TiRh2Al5 (Cm), uniaxially strained by -1.6% along [001]
functional: HSE06
theoretical E_g: 0.0 eV

BaSr2Mg3O6 (C2), +3% shear deformation between [100] and [010]
functional: PBEsol
theoretical minimum direct band gap: 3.244 eV

FeIrNi6 (P4/mmm)
functional: PET-OMat-S (machine-learned potential)
remark: without LO-TO splitting
ω_max(Γ): 258 cm⁻¹

Sr2GeO2Se2 (C2/m)
functional: r2SCAN
⟨d⟩ from the Se site to its 2 NNs: 2.711 Å

CaZnO2 (Pmmn)
functional: PBEsol+U
orientationally averaged effective hole mass (harmonic average): 0.988 m₀

HfRhCoGa (F-43m), +3.6% shear deformation between [110] and [001]
functional: PBEsol
density of states within about 0.2 eV of the Fermi energy: 0.524 states/eV per atom
average electron speed at the Fermi level: 3.459 10⁵ m/s
spin polarization around the Fermi energy: 27.34 %
max. atomic spin moment m_s: 0.702 μ_B
strain energy E_s: 5.055 meV atom⁻¹
τ: 3.167 GPa

Cs2GeCl3Br (I4mm), using the Cs2SnCl3Br cell parameters
functional: r2SCAN+D3(BJ)
electron effective mass: 0.34 m₀

Cr4Al11 (P-1), uniaxially strained by +2.4% along [100]
functional: PBEsol+DMFT
largest paramagnetic-state d-shell local moment at long times: 1.690 μ_B
maximum short-time (τ = 0) d-shell moment: 2.545 μ_B

Zr4N2O5 (I4cm), +2% (110) biaxial strain
functional: r2SCAN
remark: without LO-TO splitting
ω_max(Γ): 745 cm⁻¹

SrIn2O4 (strontium indate) (Ama2)
functional: r2SCAN-L
theoretical E_g: 1.5 eV
lab value: SrIn2O4 (orthorhombic, Pnma): band gap 3.67 eV (powder, diffuse reflectance)

YCo2Ge2 (I4/mmm)
functional: r2SCAN
atomic volume: 16 Å3/atom

Ta2O5 (tantalum pentoxide) (Cmmm), input structure: Cmmm, No. 65
functional: PBEsol
remark: without LO-TO splitting
ω_max(Γ): 855 cm⁻¹